Simulation summary

Crystal; Symmetry; Case; observed; Functional; Remark; Result
Ho2W2C3; C2/m, no. 12; (31-1) slab; -; r2SCAN; -; surface energy 1.70 J m⁻²
Lu2Sn2O7; Fd-3m; -; -; ensemble Monte Carlo (on r2SCAN's valleys corrected by HSE06); -; "peak electron drift velocity 2.08 10⁷ cm/s; applied field needed to bring electrons to 90% of their highest drift velocity 410 kV/cm; electron drift mobility in the field direction from Monte Carlo simulation 110 cm² V⁻¹ s⁻¹; ensemble-averaged electron energy at a field strength of 300 kV/cm 0.103 eV; average electron transit velocity for the first 50 nm traveled in a 300 kV/cm field 1.49 10⁷ cm/s; electron drift velocity v_d at E = 300 kV/cm 1.55 10⁷ cm/s"
Ca2PbO4; Pbam, no. 55; -; -; r2SCAN+rVV10; -; E_form -2.43 eV atom⁻¹
Rb3Nb(O2)4; I-42m, no. 121; -; -; r2SCANh; -; E_form -1.51 eV atom⁻¹
Hf4GaSi; P4/mcc; (201) surface; -; r2SCAN; -; surface energy 2.30 J m⁻²
Ni2NbGa; P63/mmc, no. 194; -; -; r2SCAN; the magnetic order is undecided; "largest atomic magnetic moment 0.08 Bohr magnetons; magnetization 0.04 T; magnitude of the spin polarisation P at the Fermi energy 35 %; energy gain of the FM state over the most stable alternative spin configuration 1 meV per magnetic atom"
Ca2InN; Cmcm; -; Ca2InN (orthorhombic): density 3.915 g/cm³ (single crystal, 160 K, X-ray density from lattice parameters); r2SCAN+rVV10; -; "theoretical density 4.01 g/cm3; energy relative to the most stable decomposition products -10 meV atom⁻¹; cohesive energy (E_coh) 3.84 eV atom⁻¹; density of states at the Fermi level 0.28 per eV per atom"
KHoO2; R-3m, no. 166; -; -; r2SCANh; -; static ε_r 12.9
Hg7In; Fm-3m, no. 225; -; -; r2SCAN; -; "theoretical density 11.80 g/cm3; energy relative to the most stable decomposition products 8 meV atom⁻¹; cohesive energy (E_coh) 0.71 eV atom⁻¹; density of states at the Fermi level 0.18 per eV per atom"
AgZn2AlS4; I-4, no. 82; -; -; r2SCAN; -; V/N 20.4 Å³ per atom
ScIrO4; P21/c, no. 14; -; -; r2SCAN; -; bulk modulus B 193 GPa
B1 BaO; -; -; -; full matrix elements in PBEsol, on HSE06's bands; -; full-matrix-element electron mobility 42 cm² V⁻¹ s⁻¹
orthorhombic NaTaO3; Pnma, no. 62; -; -; HSE06; without LO-TO splitting; highest-frequency Γ mode without LO–TO splitting 966 1/cm
Cu2CdGeTe3Se; Cm, no. 8; (001) slab; -; r2SCAN; -; surface energy 0.31 J m⁻²
TaSbO4; Pnna, no. 52; -; TaSbO4 (Pna21): band gap 3.7 eV (powder, diffuse reflectance); HSE06; -; calculated bandgap 4.18 eV
Cu2ZnIn2S5; Cm; -; -; r2SCAN; -; "theoretical density 4.63 g/cm3; energy relative to the most stable decomposition products 12 meV atom⁻¹; cohesive energy (E_coh) 3.58 eV atom⁻¹"
Ti3ZnC2; P63/mmc, no. 194; -; -; linear response in r2SCAN; -; λ_e-ph 0.29
Ti4BN2; Cmcm, no. 63; -; -; r2SCAN; -; E_form -1.44 eV atom⁻¹
Sb4S3; Pnma, no. 62; -; -; HSE06; -; calculated E_g (direct) 2.01 eV
Li2VF4; Imma, no. 74; -; -; r2SCAN+U, from the elastic constants; -; "v_L (polycrystal) 5.58 km s⁻¹; polycrystalline transverse sound velocity 2.90 km s⁻¹; θ_D from the elastic constants C_ij 439 K"
LiBa2Rh; R3m, no. 160; -; -; r2SCAN+rVV10; -; "shear elastic modulus 6 GPa; Young's modulus E 15 GPa"
Mn3PdS6; C2/m; -; -; HSE06; -; calculated E_g (direct) 1.25 eV
Sc2AlB2; Cmmm, no. 65; (041) slab; -; r2SCAN; -; workfunction 3.75 eV
BaGa2As2; P2/m, no. 10; (001) slab; -; r2SCAN; -; surface energy 0.45 J m⁻²